DFT results

Formula	Space group	System	Theory	Result	measured
Ga4Mn	Im-3m, cubic	at 8 GPa	vdW-DF2	electronic DOS in a window of about ±0.4 eV centered on the Fermi energy 0.392 states/eV per atom; maximum local spin moment 1.267 μ_B	Ga4Mn (cubic PtHg4 type, Im-3m) at ambient pressure: ordered moment 0.8 μB (for Mn, 1.5 K, neutron powder diffraction)
Ga3N2Sb	Cm, monoclinic	-	HSE12	electronic DOS in a window of about ±0.4 eV centered on the Fermi energy 0.130 states/eV per atom	-